DFT results

r²SCAN+rVV10+SOC gives Cu2CdSiSeTe3 (Cm, #8) a formation energy of -0.2 eV/atom.

r²SCAN predicts that Ga4NP3 (R3m, #160) (remark: without LO-TO splitting) has a highest zone-center phonon of 592 cm-1.

rVV10 gives ZrMoS2SeTe (P1, #1) (remark: doubtful: it relaxed to a cell whose proportions differ from the given one's by over 8%) a density of states within about 0.4 eV of the Fermi level of 0.630 states/eV per atom and an energy of mixing from Mo2S2SeTe and Zr2S2SeTe in the Cm structure of 64.77 meV/atom.

MACE-MPA-0 (machine-learned potential) gives ZnRh2In (Fm-3m) (remark: without LO-TO splitting) a highest zone-center phonon of 185 cm-1.

SevenNet-l3i5 (machine-learned potential) gives MoRuNi2 (C2/m) a highest zone-centre vibration of the computed cell of 253.0 cm⁻¹.

PBEsol+D3(BJ) predicts that CaAl2S4 (R-3m, #166) (+4.5% [1-100]/[0001] shear strain) has an energy relative to the unstrained cell of 1.888 meV/atom and a shear stress of 0.627 GPa.

PBEsol predicts that BaMg6In2 (P4/mmm, #123) has a bulk modulus of 37 GPa.

PBEsol gives Zn3CdSSeTe2 (Cm, #8) a longitudinal speed of sound in a polycrystal of 3.974 km/s, a transverse speed of sound in a polycrystal of 2.049 km/s and an elastic Debye temperature of 231.9 K.

r²SCAN gives Cu2GeS2Se (Imm2, #44) ((001) biaxial strain, ε = +1%) a density of states within about 0.2 eV of the Fermi level of 0.045 states/eV per atom, an energy relative to the unstrained cell of 1.139 meV/atom and a mean in-plane stress, positive in tension of 0.927 GPa.

AM05 predicts that PdAuSb2 (P-3m1, #164) has a formation energy of -0.3 eV/atom.

SevenNet-l3i5 (machine-learned potential) predicts that TiNb5N6 (R32) has a bulk modulus of 292 GPa.

r²SCAN predicts that Ni4Mg2In5Sn (P-42m, #111) has a formation energy of -0.2 eV/atom.

HLE16 gives Sr2PbGe3Sb3As (Cm) (remark: doubtful: the gap is so narrow that the bands may be inverted) a hole mass (harmonic mean over directions) of 0.631 m_e.

r²SCAN gives Ba2SrWO6 (I4/m, #87) (remark: doubtful) a hole mass (harmonic mean over directions) of 3.279 m_e.

PBEsol predicts that LaAlTa2O8 (P2/m) has a bulk modulus of 178 GPa.

vdW-DF3-opt2 gives ScTiGe (P4/nmm, #129) a volume of 18 Å³/atom.

SevenNet-l3i5+D3(BJ) (machine-learned potential) gives SO3 (P21/c, #14) (+3% [001]/[010] shear strain) an energy relative to the unstrained cell of 0.229 meV/atom and a shear stress of 0.181 GPa.

r²SCAN gives CaBiF5 (C2/c, #15) a volume of 13 Å³/atom.

PBEsol gives BeCuGaS3 (Cm, #8) an elastic Debye temperature of 438.5 K.

optB88-vdW predicts that MgPt2In (I4/mmm, #139) (+3% equibiaxial strain in (001), other strain components zero) has a density of states within about 0.2 eV of the Fermi level of 0.475 states/eV per atom, a mean Fermi velocity of 6.562 10⁵ m/s, an energy relative to the unstrained cell of 25.90 meV/atom and a mean in-plane stress, positive in tension of 7.079 GPa.

r²SCAN+D3(BJ) predicts that Zr2S2SeTe (P3m1) (+0.5% biaxial strain in the (0001) plane) has a density of states within about 0.2 eV of the Fermi level of 0.224 states/eV per atom, an energy relative to the unstrained cell of 0.345 meV/atom and a mean in-plane stress, positive in tension of 0.587 GPa.

PBEsol predicts that CuSi (Immm, #71) (under 7.5 GPa) has a density of states within about 0.2 eV of the Fermi level of 0.249 states/eV per atom.

PBEsol predicts that YAgSe2 (P-3m1, #164) has a formation energy of -1.2 eV/atom.

rev-vdW-DF2 gives Ca3STe2 (I4/mmm, #139) a hole mass (harmonic mean over directions) of 0.330 m_e.

r²SCAN+D3(BJ)-ATM gives CsSrH2F (P4/mmm, #123) a volume of 22 Å³/atom.

r²SCAN predicts that ReO3-type ScF3 (remark: without LO-TO splitting) has a highest zone-center phonon of 468 cm-1. When ScF3 (Pm-3m) is measured, the highest zone-centre phonon is 520 cm⁻¹ (powder, infrared absorption band).

LDA predicts that Ga2Se5 (I4/m) has an electron effective mass of 0.18 m_e.

HSE06 gives BaSrBi2O2Se3 (Cm, #8) a density of 6.488 g/cm³, a mean distance to the nearest neighbour of 2.460 Å, a lattice constant a of 13.89 Å, a lattice constant b of 4.146 Å, a lattice constant c of 9.766 Å and a β of the conventional cell of 123.9 °.

MACE-MPA-0 (machine-learned potential) gives HfV4W (F-43m, #216) (lattice parameters set to TiV4W values) a lowest optical phonon at the zone centre (negative if imaginary) of 130.6 cm⁻¹.

HSE06 predicts that RbAu3Si (R3m) (+1.5% biaxial strain in the (11-20) plane) has a theoretical band gap of 0.3 eV.

AM05 gives HfTi2GaB (P4/mmm, #123) (remark: without LO-TO splitting) a highest zone-center phonon of 713 cm-1.

GFN1-xTB (tight binding) gives 3R-WS2 (R3m) (+3.6% shear strain between [11-20] and [1-100]) an energy relative to the unstrained cell of 5.757 meV/atom and a shear stress of 3.021 GPa.